Calculated properties

Within MS2, SnSi5 (tin silicide) in I-4m2 is found to have a directionally averaged hole effective mass (harmonic mean) of 0.230 mₑ. Li2S (lithium sulfide) in Pnma (-0.5% biaxial strain in the (100) plane) was studied in DFT (r2SCAN) (remark: without LO-TO splitting), where its ω_max(Γ) equals 476 cm⁻¹. In experiments on unstrained Li2S (Fm-3m), the highest zone-centre phonon is 373 cm⁻¹ (powder, Raman spectroscopy). Within DFT (LDA), In4BN2Sb3 in R3m (remark: doubtful) is found to have an electronic density of states near the Fermi level (within about 0.2 eV) of 0.339 states/eV per atom. Within AM05+SOC, intermetallic MoCo2 in Immm is found to have a magnetization M of 0.4 μ_B/atom.